We ran TM on an aluminum-on-nickel substitution (Al_Ni) in LaRhNiP₂ (space group Cmme, orthorhombic) (1 in 6) and found that its N(E) within ~0.4 eV of EF is 0.598 states/eV per atom.
When Al4Se5S (space group Cm) is calculated with r²SCAN+D3(BJ), the average distance from S to its 3 nearest neighbors is 2.448 Å and the average distance from Se to its 3 nearest neighbors is 2.467 Å.
When a neutral vacant sulfur site (Va_S) in Zn₄SSeTe₂ (space group Pmm2, orthorhombic) (32-atom cell, from the pure elements) is calculated with HSE06, the E_form is 3.78 eV.
When GdBiO₃ (space group Cm, monoclinic) is calculated with PBEsol, the E_form is -2.34 eV atom⁻¹.
We ran PET-OMat-S (machine-learned potential) on Hf₆Sb₂As (space group P-62m, hexagonal) and found that its Voigt–Reuss–Hill shear modulus is 46.81 GPa, its isotropic Young's modulus in the Voigt–Reuss–Hill (VRH) scheme is 124.6 GPa, its elastic modulus C11 is 175.5 GPa, its elastic modulus C12 is 92.70 GPa, its elastic modulus C13 is 103.3 GPa and its elastic modulus C33 is 157.0 GPa.
When AgCu₅Zn₄ (space group P4/mmm, tetragonal) is calculated with r²SCAN+SOC (remark: doubtful: it includes the strain energy of another functional's geometry), the E_form is -0.06 eV atom⁻¹.
When a (101) film of VCr4Al (about 8 Å thick) is calculated with PBEsol, the lattice parameter a is 2.881 Å, the cell parameter along the b axis is 9.165 Å, the nearest-neighbor distance averaged over all atoms is 2.334 Å and the thickness between the outermost atoms is 6.875 Å.
We ran r²SCAN+rVV10 on alpha-V₂O₅ (space group Pmmn, orthorhombic) and found that its theoretical largest energy gap near the Fermi level is 2.196 eV and its theoretical energy gap between occupied and unoccupied states is 2.196 eV. Experimentally, it has an optical gap of 2.38 eV (orthorhombic layered (Pmmn), optical reflectance).
We ran r²SCAN+rVV10 on Mg₅Pd₆Sn (space group P2/m, monoclinic) and found that its E_form is -0.69 eV atom⁻¹.
When Zn substituting for Ga (site 1 of 3) in In2Ga5Sb7 (space group I-4m2) (1 in 10) is calculated with r²SCAN+rVV10, the substitutional energy is 0.46 eV.
When a sheet of TiSnSe4 (space group P2/c) (2 layers) is calculated with r²SCAN+D3(BJ), the conduction band minimum below the vacuum level is 5.57 eV.
We ran PBEsol on a (010) slab of HfNbCoSi₂ (space group C2/m, monoclinic) (3.8 Å film) and found that its work function is 4.48 eV.
We ran PBEsol+DMFT on MoIr₃Co₂ (space group P-1, triclinic) and found that its theoretical band gap is 0.00 eV.
We ran HSE06 on a (001) slab of Pb₂SO₄F₂ (space group C2/c, monoclinic) (8.2 Å film) and found that its conduction band minimum below the vacuum level is 1.61 eV.
When a neutral vacant molybdenum site (Va_Mo) in MoPd₄ (space group R-3m, rhombohedral) (35-atom cell, Pd-rich) is calculated with PBEsol, the E_form is 1.24 eV.
When a copper-on-magnesium substitution (Cu_Mg) in Mg₂Cd₃S₄Te (space group I-4m2, tetragonal) (25% Cu) is calculated with r²SCAN, the total magnetization of the cell is 1 μB and the largest atomic spin magnetic moment is 0.368 μB.